Simulation summary

| crystal | space group | case | method | remark | result | experiment |
|---|---|---|---|---|---|---|
| TiTaCr$_{4}$ | F-43m | - | DFT-LDA | - | calculated bandgap energy 0.00 eV | - |
| SiO$_{2}$ | P1 | - | GGA-PBEsol | - | calculated E$_{g}$ (direct) 5.757 eV | SiO2 (P42/mnm): optical gap = 8.75 eV (single crystal, 290 K, optical absorption threshold) |
| TaIrCoAl | R3m | - | r²SCAN | - | maximum atom-resolved spin moment 1.661 μB | - |
| CmCo2 | Fd-3m | on the lattice of CmPt2 | r²SCAN | - | lowest zone-center optical phonon frequency (negative if imaginary) -66.89 cm-1 | - |
| MgZn$_{6}$O$_{7}$ | R3m | - | GGA-PBEsol | doubtful | ε(0) 9.7 | - |
| Ru$_{2}$Rh$_{3}$Al$_{5}$ | P4/mmm | - | r²SCAN | - | bulk resistivity at room temperature 5.5 μΩ cm | - |
| Rh$_{2}$PtIn | P4/mmm | - | N12 | - | lowest zone-center optical phonon frequency (negative if imaginary) 107.0 cm-1 | - |
| KAu2PSe4 | I222 | at 3 GPa | HSE | - | lowest zone-center optical phonon frequency (negative if imaginary) 14.20 cm-1 | - |
| KInO$_{2}$ | P6$_{3}$/mmc | -1% biaxial strain in the (11-20) plane | DFT-LDA | without LO-TO splitting | ω$_{max}$(Γ) 523 cm-1 | - |
| HfRu$_{2}$Si$_{2}$ | I4/mmm | - | HSE | - | average volume per atom 15.2 Å3/atom | - |
| CsAgTe | P6$_{3}$/mmc | - | GGA-PBEsol | - | bulk modulus K 27 GPa | - |
| ordered Cd$_{0.2}$Zn$_{0.8}$S$_{0.2}$Se$_{0.8}$ | I-4m2 | - | PET-OMAD-S+D3(BJ) (machine-learned potential) | - | average volume per atom 22.0 Å3/atom | - |
| Mn$_{2}$Fe$_{2}$N | P4/mmm | - | HISS | - | calculated bandgap energy 0.00 eV | - |
| Hf3Pb | Pm-3m | - | r²SCAN | without LO-TO splitting | ω$_{max}$(Γ) 140 cm-1 | - |
| SrSc$_{2}$O$_{4}$ | Pnma | - | r²SCAN+D3(BJ)-ATM | doubtful: it includes the strain energy of another functional's geometry | enthalpy of formation -3.71 eV per atom | - |
| Rb$_{2}$LaAgI$_{6}$ | P-3m1 | - | vdW-DF3-opt1 | - | enthalpy of formation -1.54 eV per atom | - |
| AgAuGa$_{2}$Se$_{4}$ | I-4 | - | PET-OMAD-S (machine-learned potential) | - | enthalpy of formation -0.35 eV per atom | - |
| CsKBr2 | R-3m | at 3 GPa | DFT-LDA | - | average volume per atom 33.7 Å3/atom | - |
| TaMo2N3 | R32 | - | DFT-LDA | doubtful: it includes the strain energy of another functional's geometry | enthalpy of formation -1.04 eV per atom | - |
| Al$_{5}$InAs$_{6}$ | P-31m | - | PBEsol+D3(BJ) | - | enthalpy of formation -0.20 eV per atom | - |
| YLuAgO$_{2}$ | I4mm | - | rev-vdW-DF2 | doubtful: it includes the strain energy of another functional's geometry | enthalpy of formation -2.59 eV per atom | - |
| CsCl-type YAl | - | - | RPA@r²SCAN | - | enthalpy of formation -0.49 eV per atom | - |
| Pt$_{2}$CuAs | Fm-3m | - | HSE | - | bulk modulus K 181 GPa | - |
| FeNi$_{2}$Cu | P4/mmm | on the lattice of FePd2Cu | r²SCAN | without LO-TO splitting | ω$_{max}$(Γ) 197 cm-1 | - |
| ordered Ga$_{0.5}$Al$_{0.5}$As$_{0.25}$Sb$_{0.75}$ | P3m1 | +1% biaxial strain in the (11-20) plane | DFT-LDA | - | electronic density of states near the Fermi level (within about 0.2 eV) 0.030 states/eV per atom; energy difference ΔE with respect to the unstrained lattice 2.029 meV per atom; direction-averaged in-plane stress σ$_{ip}$ (positive for tension) 1.210 GPa | - |
| InGa$_{3}$AsN$_{3}$ | Pm | - | r²SCAN | - | average volume per atom 14.8 Å3/atom | - |
| Y$_{3}$CuNi$_{2}$ | P4/mmm | - | MACE-MPA-0 (machine-learned potential) | - | elastic stiffness coefficient c$_{44}$ 23.95 GPa; Poisson's ratio (Voigt–Reuss–Hill average) 0.328; longitudinal wave velocity of the polycrystalline aggregate 4.303 km/s; transverse wave speed c$_{T}$ in a polycrystalline solid 2.178 km/s; Θ$_{D}$ (elastic) 267.2 K | - |
| NiAu2CuSn2 | Immm | - | rev-vdW-DF2 | - | electronic density of states near the Fermi level (within about 0.2 eV) 0.440 states/eV per atom | - |
| ordered Sn$_{0.375}$Si$_{0.125}$Ge$_{0.5}$ | Pmm2 | at 1.5 GPa | GGA-PBEsol | - | lowest zone-center optical phonon frequency (negative if imaginary) 33.42 cm-1 | - |
| Ba$_{3}$SrNb$_{2}$O$_{9}$ | P-3m1 | -4.5% biaxial strain in the (10-10) plane, other dimensions held | SevenNet-0 (machine-learned potential) | without LO-TO splitting | ω$_{max}$(Γ) 859 cm-1 | - |
| Si$_{2}$CGe | I-42d | -1.5% biaxial strain in the (001) plane | HSE | - | calculated E$_{g}$ (direct) 1.292 eV | - |
| delafossite ScCuO$_{2}$ | R-3m | -2.4% uniaxial strain along [0001] | r²SCAN | without LO-TO splitting | ω$_{max}$(Γ) 734 cm-1 | - |